First-principles data

Calculations on monoclinic ordered AtBr0.5Cl2.5 (#8) with rVV10 yield an average volume per atom of 31.8 Å³/atom. Calculations on VWO4 (I41md) with PBEsol yield an average volume per atom of 10.4 Å³/atom. Calculations on monoclinic CdLi2SeSiTe3 (#8) with HSE06 yield an average volume per atom of 28.7 Å³/atom. Calculations on tetragonal SnZr8 (#139) with r2SCAN yield an average volume per atom of 22.9 Å³/atom. Calculations on triclinic Cd4Hg4S7Te (#1) with PBEsol yield an average volume per atom of 26.2 Å³/atom. With PBEsol, we obtain for rhombohedral CaMg3O8 (#148) an average volume per atom of 10.2 Å³/atom. With r2SCAN, we obtain for orthorhombic OSc2Zr (#65) an average volume per atom of 17.6 Å³/atom. Calculations on trigonal CaPb2Te3 (#164) with PET-MAD-S 1.6 (machine-learned potential) yield an average volume per atom of 34.3 Å³/atom. With PBEsol, we obtain for triclinic Al4As2GaN3 (#1) an average volume per atom of 14.5 Å³/atom. Calculations on tetragonal Cd6LaY (#123) with SevenNet-0 (machine-learned potential) yield an average volume per atom of 24.6 Å³/atom. Calculations on La2Al2Pb3Ge (P3m1) with SevenNet-0 (machine-learned potential) yield an average volume per atom of 28.6 Å³/atom. With r2SCAN, we obtain for monoclinic BaCuScSe3 (#11) an average volume per atom of 25.2 Å³/atom. With LDA, we obtain for orthorhombic MgSc5SnZr (#38) an average volume per atom of 21.6 Å³/atom. Calculations on trigonal I6Na2Re (#162) with r2SCAN+rVV10 (remark: not the ground state) yield an average volume per atom of 37.4 Å³/atom. Calculations on tetragonal Fe4Ge2Lu (#136) with CHGNet 0.3.0 (machine-learned potential) yield an average volume per atom of 14.2 Å³/atom. Calculations on tetragonal Ge2Rh2Tb (#139) with PBEsol yield an average volume per atom of 17.1 Å³/atom. As measured, it has a volume of 17.43 Å³/atom (diffraction). With MACE-MPA-0 (machine-learned potential), we obtain for CrPd4Au4 (I4/mmm) (remark: not the ground state) an average volume per atom of 16.5 Å³/atom. With MACE-MPA-0 (machine-learned potential), we obtain for orthorhombic In6La5Sr (#71) an average volume per atom of 31.3 Å³/atom. With PET-MAD-S 1.6 (machine-learned potential), we obtain for orthorhombic AlCu4Ti (#65) an average volume per atom of 12.7 Å³/atom. Calculations on orthorhombic O3RuSr (#74) with PBEsol yield an average volume per atom of 11.9 Å³/atom. In experiments on O3RuSr (Pnma), the volume is 12.08 Å³/atom (diffraction). Calculations on CuGaS2 (Fdd2) with MACE-MPA-0 (machine-learned potential) yield an average volume per atom of 19.2 Å³/atom. Measurements on CuGaS2 (I-42d) find a volume of 18.72 Å³/atom (diffraction). With HSE06+D3, we obtain for Sb5As3Se12 (Pm) an average volume per atom of 26.7 Å³/atom. Calculations on tetragonal Na4O4Pt (#87) with HSE06 yield an average volume per atom of 13.4 Å³/atom. Calculations on monoclinic AsGa3InP3 (#6) with r2SCAN yield an average volume per atom of 22.1 Å³/atom. Calculations on tetragonal RhTa4 (#87) with MACE-MPA-0 (machine-learned potential) yield an average volume per atom of 17.2 Å³/atom. With PBEsol, we obtain for D019 WCo3 (P63/mmc) an average volume per atom of 11.1 Å³/atom. Measurements on it find a volume of 11.69 Å³/atom (diffraction). Calculations on orthorhombic OSiTi3 (#63) with r2SCAN yield an average volume per atom of 13.0 Å³/atom. Calculations on tetragonal ordered Ta0.25Nb0.75Ru (#123) with PET-OMAD-S (machine-learned potential) yield an average volume per atom of 15.5 Å³/atom. With PET-OMat-S (machine-learned potential), we obtain for Mg7PbS4Se2Te2 (I4mm) an average volume per atom of 22.2 Å³/atom. Calculations on OsTe2 (Pnnm) with N12 yield an average volume per atom of 22.4 Å³/atom. When OsTe2 (Pa-3) is measured, the volume is 21.81 Å³/atom (diffraction). Calculations on AgSbS (Pnma) with PET-MAD-S 1.6 (machine-learned potential) yield an average volume per atom of 27.0 Å³/atom. With PET-OMAD-S (machine-learned potential), we obtain for MgYPdAu (F-43m) an average volume per atom of 19.2 Å³/atom.